At the MACE-MPA-0 (machine-learned potential) level, LaPt4Zn [Cmmm] (remark: without LO-TO splitting) shows an ω_max(Γ) of 212 1/cm.
At the DFT-PBEsol level, Si₄S₇O [P1] (remark: without LO-TO splitting) shows an ω_max(Γ) of 963 1/cm.
At the PET-OMat-S (machine-learned potential) level, NbNi [P4/nmm] (remark: without LO-TO splitting) shows an ω_max(Γ) of 241 1/cm.
According to SevenNet-0 (machine-learned potential), SiGe₅ [Imm2] (remark: without LO-TO splitting) has an ω_max(Γ) of 306 1/cm.
According to hybrid DFT (HSE06), KH [Pm-3m] (on the lattice of RbH) (remark: without LO-TO splitting) has an ω_max(Γ) of 204 1/cm.
According to DFT-PBEsol, In5AlP4Sb2 [P3m1] (+1.5% uniaxial strain along [1-100], other dimensions held) (remark: without LO-TO splitting) has an ω_max(Γ) of 402 1/cm.
According to PET-OMAD-S (machine-learned potential), VWN₂ [Pmm2] (remark: without LO-TO splitting) has an ω_max(Γ) of 620 1/cm.
According to r²SCAN+D3(BJ), ZrSn₂S₄Se₂ [P3m1] (ε_[112̄0] = +3%, uniaxial) (remark: without LO-TO splitting) has an ω_max(Γ) of 342 1/cm.
According to DFT-PBEsol, TiFeCoSi [F4̄3m] (in the unit cell of CrFeCoSi) (remark: without LO-TO splitting) has an ω_max(Γ) of 376 1/cm.
According to DFT-PBEsol, CdZnGeSe4 [I-4] (+2.4% uniaxial strain along [100]) (remark: without LO-TO splitting) has an ω_max(Γ) of 274 1/cm.
At the DFT (r2SCAN) level, Pt₂Pd₂Mg [Immm] (remark: without LO-TO splitting) shows an ω_max(Γ) of 277 1/cm.
According to DFT (r2SCAN), Ti₃C₂N [P3̄m1] (ε_[11̄00] = +2.4%, uniaxial) (remark: without LO-TO splitting) has an ω_max(Γ) of 693 1/cm.
According to PET-OMAD-S (machine-learned potential), Cd₄ZnS₃Se₂ [R3m] (remark: without LO-TO splitting) has an ω_max(Γ) of 314 1/cm.
At the DFT (r2SCAN) level, TiP [Fm3̄m] (remark: without LO-TO splitting) shows an ω_max(Γ) of 339 1/cm.
At the SevenNet-0 (machine-learned potential) level, BiSc₂AlN₄ [Pmmm] (remark: without LO-TO splitting) shows an ω_max(Γ) of 660 1/cm.
According to DFT (r2SCAN), HfTa₂C₃ [Immm] (remark: without LO-TO splitting) has an ω_max(Γ) of 652 1/cm.
At the DFT (r2SCAN) level, ordered Mg₀.₂Cd₀.₈O [I4̄] (ε_[001] = -2.25%, uniaxial) (remark: without LO-TO splitting) shows an ω_max(Γ) of 517 1/cm.
According to r²SCAN+rVV10, GeSb₂Se₄ [R3̄m] (ε_[0001] = -0.75%, uniaxial) (remark: without LO-TO splitting) has an ω_max(Γ) of 210 1/cm.
At the SevenNet-l3i5 (machine-learned potential) level, TaW5 [Cmmm] (-3.6% uniaxial strain along [001]) (remark: without LO-TO splitting) shows an ω_max(Γ) of 198 1/cm.
At the hybrid DFT (HSE06) level, Hf2Si [I4/mcm] (+2.4% biaxial strain in the (001) plane) (remark: without LO-TO splitting) shows an ω_max(Γ) of 343 1/cm.
At the HSEsol level, CoNi2Ga [P4/mmm] (-3% uniaxial strain along [001]) (remark: without LO-TO splitting) shows an ω_max(Γ) of 298 1/cm.
At the DFT-PBEsol level, KLiCdO₂ [P3m1] (remark: without LO-TO splitting) shows an ω_max(Γ) of 499 1/cm.
At the DFT-PBEsol level, InScAl₂Sb₄ [I4̄] (in the unit cell of InGaAl₂Sb₄) (remark: without LO-TO splitting) shows an ω_max(Γ) of 323 1/cm.
According to DFT-PBEsol, chalcopyrite MgGeP₂ (remark: without LO-TO splitting) has an ω_max(Γ) of 380 1/cm.
According to PET-OMat-S+D3(BJ) (machine-learned potential), ordered Cd₀.₇₅Zn₀.₂₅Te [Amm2] (ε_[100] = -3%, uniaxial) (remark: without LO-TO splitting) has an ω_max(Γ) of 169 1/cm.
According to DFT (r2SCAN), Al4As2PSb [I-4] (on the lattice of Ga4As2PSb) (remark: without LO-TO splitting) has an ω_max(Γ) of 399 1/cm.
In experiments on AgAlO2 (3-layer polytype, R-3m), the highest zone-centre phonon is 711 cm⁻¹ (powder, Raman). According to hybrid DFT (HSE06), AgAlO₂ [I4̄2d] (remark: without LO-TO splitting) has an ω_max(Γ) of 817 1/cm.
At the DFT-PBEsol level, Ti₃ZnN₂ [P6₃/mmc] (remark: without LO-TO splitting) shows an ω_max(Γ) of 611 1/cm.
According to DFT (r2SCAN), BaNi2P2 [I4/mmm] (at 1.5 GPa) (remark: without LO-TO splitting) has an ω_max(Γ) of 341 1/cm.
Experiment gives unstrained GaN (F-43m) a highest zone-centre phonon of 552 cm⁻¹. At the DFT-PBEsol level, GaN [R3m] (+1.6% biaxial strain in the (0001) plane, other dimensions held) (remark: without LO-TO splitting) shows an ω_max(Γ) of 682 1/cm.
Experimentally, unstrained SiC (3-layer polytype, F-43m) has a highest zone-centre phonon of 795 cm⁻¹ (Raman). According to non-SCC DFTB (tight binding), 27R-SiC (ε_[11̄00] = +1.5%, uniaxial) (remark: without LO-TO splitting) has an ω_max(Γ) of 793 1/cm.
At the hybrid DFT (HSE06) level, Na₃Mg₂BiO₆ [C2/m] (remark: without LO-TO splitting) shows an ω_max(Γ) of 589 1/cm.